First-principles data

crystal; space group; case; functional; remark; result; experiment
(100)-oriented Al₁₂La surface; I4/mmm, No. 139; -; RPBE; on the Al side of (100), next to Al; energy of H2O's fragments side by side in RPBE -0.91 eV; -
VGa₂O₄; Imma, No. 74; neutral vanadium vacancy; r2SCAN+U; -; change of the net moment by a vacancy 1.03 μB; -
Ga₂MgAc; Pnma, No. 62; -; PBEsol; -; bulk modulus 59 GPa; -
(101)-oriented potassium tetraperoxotantalate surface; I4̄2m, No. 121; -; r²SCAN; -; ionization potential 4.19 eV; -
Zr2V2C3; C2/m; compare: mixture; PBEsol; -; "volume in PBEsol 12.14 Å³ per atom; formation energy in PBEsol -0.768 eV per atom"; -
α-beryllium sulfate; -; -; r2SCAN+rVV10; -; volume 11.3 Å³ per atom; volume 11.59 Å³/atom (diffraction)
(101)-oriented BiSn₂Sr₅ surface; I4/mcm, No. 140; -; PBEsol; perhaps lowered by a distortion; surface energy 0.62 J/m²; -
orthorhombic NiGe; Pnma; neutral Ni vacancy; r2SCAN with the RPA's correction; -; energy of a vacancy of the least electronegative element with the RPA's correction 1.27 eV; -
LTO NiLa₂O₄; -; -; r2SCAN+U; -; net moment 0.00 μB per atom; -
InZnCa; Pnma, No. 62; -; r2SCAN+rVV10; -; volume 23.3 Å³ per atom; -
TaCoSr₄O₈; Cmmm, No. 65; O interstitial; r2SCAN+U; -; "binding energy of one added O atom -0.30 eV; volume that one added O atom takes up 10.0 Å³; change of the cell's net moment with one O atom added 0.00 μB; size of the change of volume on adding one O atom 10.02 Å³"; -
SnPt₄Cu₄La₁₆Ba₇O₄₀; P1, No. 1; -; r2SCAN+U; -; "shear modulus 50 GPa; Young's modulus 132 GPa"; -
TiFeP; P-62m; (11-21) surface; r²SCAN; -; "adsorption energy of H by r2SCAN -1.05 eV; adsorption energy of N by r2SCAN -1.77 eV; adsorption energy of H less that of N by r2SCAN 0.71 eV"; -
FeMg₂F₆; P4₂/mnm, No. 136; -; r2SCAN+U; -; volume 11.3 Å³ per atom; -
Ni₃Sc; Pm3̄m, No. 221; -; r²SCAN; -; net moment 0.15 μB per atom; -
Mn₂K₃O₈; R3̄m, No. 166; -; r2SCAN (on a learned potential's structures, which DFT didn't relax again where its forces were small, with any size correction from that potential's own relaxations); -; migration barrier for interstitial Cu along the easiest path 0.336 eV; -